The (510) face of tetragonal Zr<sub>3</sub>Si (space group P4<sub>2</sub>/n, #86) was studied in DFT-r2SCAN, where its E<sub>surf</sub> equals 1.94 J m⁻².
Within DFT-r2SCAN, the (001) surface of MnFe4SiB2 (space group I4/mcm) is found to have an E<sub>surf</sub> of 2.45 J m⁻².
As measured, CsB5O8 (Pbca) has a volume of 14.02 Å³/atom (diffraction). Within DFT-HSE06, orthorhombic CsB<sub>5</sub>O<sub>8</sub> (space group Pnma, #62) is found to have an average volume per atom of 11.8 Å^3/atom.
The (211) surface of Co2NiGe2 (space group Pmma) was studied in DFT-r2SCAN, where its workfunction equals 4.64 eV.
Sc3ZrO (space group P63/mmc) was studied in DFT-r2SCAN, where its crystal density equals 4.12 g/cm^3, its cohesive energy equals 5.35 eV/atom and its N(E<sub>F</sub>) equals 0.801 per eV per atom.
Within r2SCAN+rVV10, Mg3CdS4 (space group R-3m) is found to have a G of 52 GPa and a Young's modulus of 129 GPa.
The (001) surface of Ba15PbCu32O32 (space group I-4m2) was studied in DFT-r2SCAN, where its E<sub>surf</sub> equals 0.77 J m⁻².
Within DFT-r2SCAN, kotulskite (PdTe) (space group P63/mmc) (anion: Te) is found to have a ΔE<sub>hydrolysis</sub> (to H<sub>2</sub>Te) of 1.07 eV per H₂O.
The (110) face of D03 FeCo<sub>3</sub> was studied in RPBE, where its RPBE ΔE<sub>ads</sub>(*H) equals -0.37 eV, its adsorption energy of CH<sub>3</sub> calculated with the RPBE functional equals 0.73 eV and its RPBE ΔΔE_ads (H − CH<sub>3</sub>) equals -1.10 eV.
orthorhombic BaSi<sub>2</sub>O<sub>2</sub>N<sub>2</sub> (space group Pbcn, #60) was studied in r2SCAN+U, at the ground state's structure, where its estimated E<sub>C</sub> − E_5d(Ce³⁺) equals 0.80 eV.
rhombohedral Ti<sub>4</sub>NbC<sub>3</sub>N<sub>2</sub> (space group R-3m, #166) was studied in DFT-r2SCAN, where its magnetic moment equals 0.00 Bohr magnetons per atom.
Within G0W0 from r2SCAN, orthorhombic Na<sub>2</sub>PdSe<sub>2</sub> (space group Cmc2<sub>1</sub>, #36) (start: r²SCAN) is found to have a minimum direct G0W0 band gap (r2SCAN starting point) of 2.30 eV and an offset of the smallest direct gap above the band gap in G0W0 starting from r2SCAN of 0.53 eV.